First-principles data

Calculations on NaSnP [P63mc] with r²SCAN yield a volume of 26 Å³/atom.

Calculations on W2B7 [P321] with r²SCAN yield a volume of 9 Å³/atom.

With r²SCAN, we obtain for ScAcO3 [R-3c] a volume of 14 Å³/atom.

With r²SCAN, we obtain for LiTaMoO6 [R3] a volume of 12 Å³/atom.

Calculations on Li6HgBi [P4/mmm] with r2SCAN+rVV10 yield a volume of 18 Å³/atom.

Calculations on Na6CdTe4 [P63mc] with r2SCAN+rVV10 yield a volume of 31 Å³/atom.

With r²SCAN, we obtain for Nb3As2Se5 [P42/mnm] a volume of 19 Å³/atom.

With r2SCAN+rVV10, we obtain for hexagonal tripotassium bismuthide [P63/mmc] a volume of 44 Å³/atom. When K3Bi (P63/mmc) is measured, the volume is 45.17 Å³/atom (diffraction).

With r²SCAN, we obtain for Hf2AuC [P63/mmc] a volume of 16 Å³/atom.

With r2SCAN+rVV10, we obtain for TlLuW2O8 [P-3m1] a volume of 19 Å³/atom.

With r2SCAN+rVV10, we obtain for anti-CdCl2-type Cs2O [R-3m] a volume of 32 Å³/atom. As measured, it has a volume of 33.10 Å³/atom (diffraction).

With r²SCAN, we obtain for In4Se5 [Pm] a volume of 32 Å³/atom.

With r²SCAN, we obtain for ScRh3B [Pm-3m] a volume of 14 Å³/atom. Measurements on it find a volume of 13.56 Å³/atom (diffraction).

With r2SCAN+rVV10, we obtain for RbLiCl2 [Cmcm] a volume of 24 Å³/atom.

Calculations on Sr2PtN [Cmcm] with rev-vdW-DF2 yield a volume of 23 Å³/atom.

Calculations on beta-LAH with PBE0 yield a volume of 9 Å³/atom. Measurements on LiAlH4 (P21/c) find a volume of 11.47 Å³/atom (diffraction).

With r²SCAN, we obtain for Cs3Li3BiSb [R3m] a volume of 41 Å³/atom.

Calculations on LaRu2CP [Cmcm] with r²SCAN yield a volume of 16 Å³/atom.

With r2SCAN+rVV10, we obtain for NaPH2S4 [P21] a volume of 20 Å³/atom.

Calculations on LuZn2Al [Fm-3m] with PBE yield a volume of 18 Å³/atom.

Calculations on lutetium(III) iodide [R-3] with HSE06+D3 yield a volume of 38 Å³/atom.

Calculations on CuNbOF4 [C2] with r²SCAN yield a volume of 14 Å³/atom.

Calculations on Na2LiPdH6 [Fm-3m] with r²SCAN yield a volume of 10 Å³/atom.

With r²SCAN, we obtain for NiPdCu2 [Fm-3m] a volume of 12 Å³/atom.